First-principles data

At the r²SCAN level, chalcopyrite-type ZnSiP₂ (uniaxial ε_[110] = -3%, ε_⊥ = 0) (remark: without LO-TO splitting) shows a top optical phonon of 509 cm⁻¹. In the lab, unstrained ZnSiP2 (I-42d) shows a highest zone-centre phonon of 494 cm⁻¹ (optical phonon spectroscopy).
According to HSE, Ag2Zn2AlGaTe6 (space group P1) (at 6 GPa) (remark: without LO-TO splitting) has a top optical phonon of 369 cm⁻¹.
According to GGA-PBEsol, Ga₂InNAs₂ (space group Imm2) (remark: without LO-TO splitting) has a top optical phonon of 434 cm⁻¹.
According to GGA-PBEsol, YCrSi (space group P4/nmm) (remark: not the ground state; doubtful; without LO-TO splitting) has a top optical phonon of 384 cm⁻¹.
According to r²SCAN, IrMn₃Sc₂ (space group R3̄m) (remark: doubtful: it relaxed to a cell whose proportions differ from the given one's by over 8%; without LO-TO splitting) has a top optical phonon of 334 cm⁻¹.
According to GGA-PBEsol, BiPtTe (space group Pmn2₁) (uniaxial ε_[001] = +2.4%, ε_⊥ = 0) (remark: without LO-TO splitting) has a top optical phonon of 153 cm⁻¹.
According to r2SCAN+D3(BJ), CsSrH2F (space group P4/mmm) (remark: without LO-TO splitting) has a top optical phonon of 1082 cm⁻¹.
At the r²SCAN level, GaCsSe₂ (space group C2/c) (remark: without LO-TO splitting) shows a top optical phonon of 288 cm⁻¹.
At the SevenNet-0+D3(BJ) (machine-learned potential) level, Bi₂OSe₂ (space group C2/m) (keeping the Bi₂OS₂ lattice) (remark: without LO-TO splitting) shows a top optical phonon of 463 cm⁻¹.
According to HSE, Sn₂Cu₂Ni₃Co (space group Fmmm) (remark: without LO-TO splitting) has a top optical phonon of 258 cm⁻¹.
According to HSE, CuRuLaCa (space group Amm2) (remark: without LO-TO splitting) has a top optical phonon of 192 cm⁻¹.
At the GFN1-xTB (tight binding) level, CoSi (space group Pnma) ((001) biaxial strain, ε = -2.4%) (remark: doubtful: it relaxed to a cell whose proportions differ from the given one's by over 8%; without LO-TO splitting) shows a top optical phonon of 436 cm⁻¹. Experiment gives unstrained CoSi (B20 cubic, P213) a highest zone-centre phonon of 423.4 cm⁻¹ (single crystal, 40 K, inelastic neutron scattering).
At the optPBE-vdW level, ScLaYAg (space group P4mm) (remark: without LO-TO splitting) shows a top optical phonon of 157 cm⁻¹.
According to r²SCAN, AlTa₂ (space group P6₃/mmc) (remark: without LO-TO splitting) has a top optical phonon of 362 cm⁻¹.
According to GGA-PBEsol, ZnCuMg (space group I4mm) (remark: without LO-TO splitting) has a top optical phonon of 262 cm⁻¹.
According to r²SCAN, Zn₃HgS₃Te (space group P3m1) (remark: without LO-TO splitting) has a top optical phonon of 329 cm⁻¹.
At the GGA-PBEsol level, ThAgLiRb₂O₄ (space group Cm) (remark: without LO-TO splitting) shows a top optical phonon of 607 cm⁻¹.
At the AM05 level, GaMg₃O (space group Pm3̄m) (remark: without LO-TO splitting) shows a top optical phonon of 385 cm⁻¹.
At the r²SCAN level, Te₂SeSO₈ (space group Cm) ((010) biaxial strain, ε = +3%) (remark: without LO-TO splitting) shows a top optical phonon of 964 cm⁻¹.
According to SevenNet-l3i5 (machine-learned potential), Co₃Fe₂Ge (space group P3̄m1) (remark: without LO-TO splitting) has a top optical phonon of 262 cm⁻¹.
At the r²SCAN level, HfCr2N (space group P4/nmm) (on the lattice of HfV2N) (remark: without LO-TO splitting) shows a top optical phonon of 527 cm⁻¹.
At the PET-OMat-S (machine-learned potential) level, Zr₄YO₉ (space group P1) (P = 7.5 GPa) (remark: without LO-TO splitting) shows a top optical phonon of 622 cm⁻¹.
At the r²SCAN level, Ba₂Cs₂AsSb (space group P4mm) (remark: without LO-TO splitting) shows a top optical phonon of 116 cm⁻¹.
According to rVV10, Ti₂SSe₂Te (space group P3m1) (remark: without LO-TO splitting) has a top optical phonon of 321 cm⁻¹.